When silver diphosphide (AgP₂) (space group P2₁/c, no. 14) is calculated with DFT-PBE, the calculated widest gap near the Fermi level is 0.682 eV and the calculated gap between filled and empty levels is 0.682 eV. In the lab, undoped ZnS (4H, P63mc) shows a band gap of 3.85 eV. When Zn-site Ga (Ga(Zn)) (site 1 of 2) in 4H-zinc(II) sulfide (1 in 16) is calculated with DFT-HSE06, the calculated widest gap near the Fermi level is 2.382 eV and the calculated gap between filled and empty levels is 0.000 eV. We ran PBE+D4 on O-site F (F(O)) (site 2 of 2) in barium peroxide (BaO₂) (space group Pnma, no. 62) (1 in 16) and found that its calculated widest gap near the Fermi level is 3.186 eV and its calculated gap between filled and empty levels is 0.077 eV. Experiment gives CdTe (wurtzite, P63mc) a band gap of 1.53 eV (nanostructure, micro-photoluminescence). When hexagonal cadmium telluride is calculated with HSE06@PBE, the calculated widest gap near the Fermi level is 1.354 eV and the calculated gap between filled and empty levels is 1.354 eV. When Al3GaO6 (alloy, R-3c) is measured, the band gap is 7.88 eV (film, XPS energy-loss onset). When a neutral Al vacancy (site 2 of 3) in Al3GaO6 (space group Cm) (30-atom cell) is calculated with HSE06@PBE, the calculated widest gap near the Fermi level is 3.613 eV, the calculated gap between filled and empty levels is 0.896 eV, the net spin moment of the cell is 3 μB and the largest spin moment on one atom is 0.436 μB. When CdMgBr2I2 (space group Pmm2) is calculated with PBE+D3, the calculated widest gap near the Fermi level is 2.225 eV and the calculated gap between filled and empty levels is 2.225 eV. Experimentally, ZrSSe (P-3m1) has a band gap of 1.46 eV (single crystal, n-type, approximate). When a neutral S-on-Se antisite (site 2 of 3) in ZrSSe (space group P3m1) (36-atom cell) is calculated with r2SCAN+rVV10, the calculated widest gap near the Fermi level is 0.548 eV and the calculated gap between filled and empty levels is 0.548 eV. In the lab, CdZn3O4 (alloy, P63mc) shows a band gap of 2.46 eV (film, near-band-edge luminescence). We ran DFT-PBE on Zn-site Li (Li(Zn)) (site 2 of 3) in CdZn₃O₄ (cadmium zinc oxide) (space group P3m1, no. 156) (1 in 12) and found that its calculated widest gap near the Fermi level is 0.599 eV and its calculated gap between filled and empty levels is 0.000 eV. When undoped Si3N4 (amorphous) is measured, the band gap is 5.0 eV (stoichiometric). When N-site C (C(N)) in willemite-II silicon nitride (3.12% C) is calculated with DFT-PBE (remark: doubtful), the calculated widest gap near the Fermi level is 2.411 eV and the calculated gap between filled and empty levels is 1.178 eV. We ran DFT-r2SCAN on a neutral vacant Si site (Va(Si)) (4-fold site) in Ge₃Si₃N₈ (space group Imm2, no. 44) (28-atom cell) and found that its calculated widest gap near the Fermi level is 2.013 eV and its calculated gap between filled and empty levels is 0.000 eV. When Ge₂Si (space group F222, no. 22) (under -1% of biaxial strain in the (110) plane ({100} on the underlying cubic axes)) is calculated with DFT-PBEsol, the calculated widest gap near the Fermi level is 0.302 eV and the calculated gap between filled and empty levels is 0.302 eV. When undoped RuGe (B20 cubic, P213) is measured, the band gap is 0.15 eV (ceramic, electrical resistivity). When Ge-site P (P(Ge)) in FeSi-type RuGe (1 in 16) is calculated with LAK, the calculated widest gap near the Fermi level is 0.252 eV and the calculated gap between filled and empty levels is 0.000 eV. When undoped Ta2O5 (phase not stated) is measured, the band gap is 3.9 eV. We ran DFT (LDA) on O-site Cl (Cl(O)) (site 3 of 3) in tantalum(V) oxide (Ta₂O₅) (space group Cmmm, no. 65) (under +1.5% of biaxial strain in the (001) plane, 1 in 20) and found that its calculated widest gap near the Fermi level is 2.247 eV and its calculated gap between filled and empty levels is 0.000 eV. We ran HSE06@PBE on a neutral N self-interstitial (Nᵢ) in SiGe₂N₄ (space group I4̄2d, no. 122) (28-atom cell) and found that its calculated widest gap near the Fermi level is 1.611 eV, its calculated gap between filled and empty levels is 1.611 eV, its net spin moment of the cell is 1 μB and its largest spin moment on one atom is 0.174 μB. We ran HSE06@PBE on Ta-site W (W(Ta)) in behierite (BTaO₄) (1 in 6) and found that its calculated widest gap near the Fermi level is 2.856 eV, its calculated gap between filled and empty levels is 2.213 eV, its net spin moment of the cell is 1 μB and its largest spin moment on one atom is 0.673 μB. We ran DFT-HSE06 on Lu₂TaNbO₈ (lutetium tantalum niobium oxide) (space group P2, no. 3) and found that its calculated widest gap near the Fermi level is 5.167 eV and its calculated gap between filled and empty levels is 5.167 eV.